{"compound": "CBr2Se4", "space_group": "Pna21", "system": "at 1.5 GPa", "method": "MACE-MPA-0+D3(BJ) (machine-learned potential)", "remark": "doubtful: it relaxed to a cell whose proportions differ from the given one's by over 8%", "volume [Å³/atom]": 26.3, "experiment": "CBr2Se4 (Pna21) at ambient pressure: volume = 26.82 Å³/atom (diffraction)"}